First-principles data

Q: What does r2SCAN meta-GGA give for orthorhombic bismuth oxysulphide (Bi2O2S) (Pnnm) (4.5 GPa)?
A: The cell volume per atom is 17.0 Å³ per atom.

Q: What does HSE12s give for cubic Rb3CrTe4 (I-43m)?
A: The highest spin magnetic moment among all atomic sites is 3.271 μB.

Task: estimate the r2SCAN meta-GGA result for D019 Ni3Sn (4 GPa).
Answer: density of electronic states g(E) within roughly 0.2 eV on either side of the Fermi level 0.549 states/eV per atom

Q: What does B3PW91 give for Be2Cd3SSe4 (I-4m2) (+3% biaxial strain in the (001) plane)?
A: The calculated energy gap is 2.36 eV.

Q: What does DFT-LDA give for InGaNSb (P3m1)?
A: The density of electronic states g(E) within roughly 0.2 eV on either side of the Fermi level is 0.205 states/eV per atom.

Q: What does mBEEF give for orthorhombic Pt4Cu3Ag2 (Imm2)?
A: The density of electronic states g(E) within roughly 0.2 eV on either side of the Fermi level is 0.704 states/eV per atom.

Q: What does DFT-LDA give for KNaCdSnS4 (I-4)?
A: The hole eff. mass (directional harmonic avg.) is 0.779 m_0.

Task: estimate the optPBE-vdW result for hexagonal ScAuGa (P-62m).
Answer: density of electronic states g(E) within roughly 0.2 eV on either side of the Fermi level 0.301 states/eV per atom

As measured, MgGeP2 (sphalerite, F-43m) has a band gap of 2.0 eV.
Q: What does r²SCAN0 give for orthorhombic magnesium germanium diphosphide (MgGeP2) (Fdd2)?
A: The calculated energy gap is 2.92 eV.

Q: What does MACE-MPA-0 (machine-learned potential) give for RuPb2 (P4/mmm)?
A: The formation enthalpy is 0.29 eV per atom.

Experimentally, Bi2O3 (β, tetragonal, P-421c) has a band gap of 2.58 eV.
Task: estimate the CAM-B3LYP result for ε-Bi2O3 (Pccn).
Answer: calculated min. direct gap 6.087 eV

Q: What does r2SCAN meta-GGA give for SrAl2P2 (P63/mmc)?
A: The cell volume per atom is 22.8 Å³ per atom.

Task: estimate the r²SCAN-L result for hexagonal tin ditelluride (SnTe2) (P6_3mc) (under biaxial strain of -1% in the (0001) plane).
Answer: density of electronic states g(E) within roughly 0.2 eV on either side of the Fermi level 0.387 states/eV per atom

Task: estimate the MS-PBEl result for monoclinic Rh2Pt5 (C2/m) (uniaxial [100] strain of -1%).
Answer: density of electronic states g(E) within roughly 0.2 eV on either side of the Fermi level 1.754 states/eV per atom

When ZnSe (F-43m) at ambient pressure is measured, the volume is 22.76 Å³/atom (diffraction).
Q: What does DFT (PBEsol) give for cubic zinc(II) selenide (ZnSe) (Fm-3m) (8 GPa)?
A: The cell volume per atom is 16.9 Å³ per atom.

Q: What does DFT-LDA give for monoclinic Mg2Ta3O8 (C2/m)?
A: The formation enthalpy is -2.98 eV per atom.